Computed values

GGA-PBE gives wurtzite CdS (space group P63mc) (+3% biaxial strain in the (0001) plane) a frequency of the lowest Γ-point optical mode (negative values denote imaginary frequencies) of 46.20 cm-1.
GGA-PBEsol gives ordered Hf0.5Ti0.5O2 (space group Pmmm) a calculated Eg^dir of 1.919 eV.
GGA-PBE gives CuPt-ordered InAs0.5Sb0.5 (remark: without LO-TO splitting) a highest phonon wavenumber at q = 0 (without LO–TO splitting) of 193 cm-1.
GGA-PBEsol predicts that Na (space group Im-3m) has a volume of 36.3 Å^3/atom. When it is measured, the volume is 37.71 Å³/atom (5 K, diffraction).
r2SCAN meta-GGA gives MoHf2CN2 (space group P3m1) (-0.5% biaxial strain parallel to (0001)) a near-Fermi-level density of states (DOS, window half-width ≈ 0.2 eV) of 0.329 states/eV per atom.
DFT-LDA gives AlCl3 (space group C2/m) an orientationally averaged effective hole mass (harmonic average) of 1.506 mₑ.
GGA-PBEsol predicts that ordered Mg0.25Zn0.75O (space group P3m1) has an a-axis length of 3.246 Å, a length of lattice vector c of 10.35 Å, a ρ of 5.001 g/cm^3, an average nearest-neighbor distance of 1.970 Å, a shortest Mg–X distance (X in the first shell) of 1.961 Å and a longest Mg bond length in the first coordination shell of 1.986 Å.
GGA-PBEsol predicts that Pt4GeSi3 (space group Pm) (-3.6% biaxial strain in the (100) plane) has a near-Fermi-level density of states (DOS, window half-width ≈ 0.2 eV) of 0.274 states/eV per atom, a ΔE vs. the undeformed cell of 34.79 meV atom⁻¹ and a mean biaxial stress (tension positive) of -9.771 GPa.
rev-vdW-DF2 predicts that ordered W0.5Mo0.5Te2 (space group P-3m1) (+0.75% biaxial strain parallel to (0001)) has an electron band mass of 0.51 mₑ.
GGA-PBEsol gives PVO4 (space group Cmmm) (remark: not the ground state) a volume of 8.6 Å^3/atom. In the lab, PVO4 (Cmcm) shows a volume of 10.65 Å³/atom (diffraction).
PBEsol+D3 predicts that ordered In0.5Ga0.5P (space group P3m1) has a frequency of the lowest Γ-point optical mode (negative values denote imaginary frequencies) of 55.84 cm-1.
GGA-PBE predicts that Ni2MnFe (space group P3m1) (with the lattice vectors of FePtNi2) has an unscreened plasma frequency along c of 3.992 eV, a ρ × λ (directional average) of 9.928 10⁻¹⁶ Ω m², a basal-plane ρλ of 8.059 10⁻¹⁶ Ω m² and an out-of-plane (c-axis) ρλ product of 18.51 10⁻¹⁶ Ω m².
MS2 gives Mo3WTaAs5 (space group P3m1) a near-Fermi-level density of states (DOS, window half-width ≈ 0.2 eV) of 0.428 states/eV per atom.
r2SCAN meta-GGA gives InTlP2 (space group R3m) a volume of 26.6 Å^3/atom.
MACE-MPA-0 (machine-learned potential) predicts that Ta2AgLiO6 (space group R32) has a volume of 11.8 Å^3/atom.
GGA-PBE gives Pt2CoFe (space group Fm-3m) (remark: not the ground state) a net spin moment of 1.40 μB per atom.
HSE06@PBE gives an atomically thin sheet of SnGeSSe (uniaxial ε = +1% along the shortest lattice translation) (remark: doubtful: the k-points may have missed a band edge, or a crossing of bands) a conduction band minimum below the vacuum level of 3.42 eV.
GGA-PBEsol predicts that Sn2AuCu3Ag2 (space group Pm) has a volume of 16.1 Å^3/atom.
GGA-PBE gives TaVC2 (space group P4/mmm) an a-axis length of 3.084 Å, a length of lattice vector c of 4.338 Å, a ρ of 10.30 g/cm^3 and an average nearest-neighbor distance of 2.169 Å.
MACE-MPA-0 (machine-learned potential) gives TiHfPb2O6 (space group P4mm) (remark: without LO-TO splitting) a highest phonon wavenumber at q = 0 (without LO–TO splitting) of 720 cm-1.
GGA-PBE gives Fe20V3Y3Sm3 (space group R3m) a ΔEf of -0.02 eV atom⁻¹.
HSE06@PBE predicts that Al2O3 (space group P3121) has a calculated Eg^dir of 5.394 eV. In experiments on Al2O3 (hR10, R-3c), the band gap is 8.7 eV (ceramic, >99% purity).
GGA-PBEsol predicts that SbFeSe3 (space group R3) (+0.8% uniaxial strain along [11-20]) has a net spin moment of 0.00 μB per atom.
DFT-LDA gives Co4Al3Fe (space group Im-3m) a near-Fermi-level density of states (DOS, window half-width ≈ 0.4 eV) of 0.618 states/eV per atom, a degree of spin polarisation around EF of 3.15 % and a largest local spin magnetic moment μ_spin of 2.625 μB.
GGA-PBE gives CoFeB2 (space group Amm2) a ρ of 7.195 g/cm^3, an average nearest-neighbor distance of 1.968 Å, an a-axis length of 3.004 Å, a unit cell dimension b of 2.867 Å, a length of lattice vector c of 7.310 Å and an average distance from the Co site to its 7 nearest neighbors of 2.120 Å.
SevenNet-l3i5 (machine-learned potential) gives Al2Zr5C3 (space group R-3m) (remark: without LO-TO splitting) a highest phonon wavenumber at q = 0 (without LO–TO splitting) of 594 cm-1.
GGA-PBE gives an atomically thin sheet of Pt3SSe5 (with the lattice vectors of Sn3SSe5) an electron band mass of 0.32 mₑ.
GGA-PBEsol gives Ni3PdGe2Si2 (space group Pm) (remark: doubtful: it includes the strain energy of another functional's geometry) a ΔEf of -0.47 eV atom⁻¹.
rev-vdW-DF2 predicts that tetragonal TiBaO3 (space group P4mm) (under +1.8% shear between [110] and [001]) (remark: doubtful: the cells may differ in a second way, such as a distortion that only some of them made, so their differences needn't come from the stated change) has a ΔE vs. the undeformed cell of -0.455 meV atom⁻¹ and a shear stress of 1.409 GPa.
r2SCAN meta-GGA gives cubic BiK3 (remark: without LO-TO splitting) a highest phonon wavenumber at q = 0 (without LO–TO splitting) of 112 cm-1.
GGA-PBEsol gives ZnMgSiO4 (space group I212121) (+1.5% strain along [010], no Poisson relaxation) a ΔE vs. the undeformed cell of 0.672 meV atom⁻¹ and a σ_uniaxial (tensile > 0) of 1.729 GPa.
r2SCAN meta-GGA gives SnCdGe2O7 (space group C2) (-2.4% (001) biaxial strain, out-of-plane dimension fixed) a calculated Eg of 2.82 eV.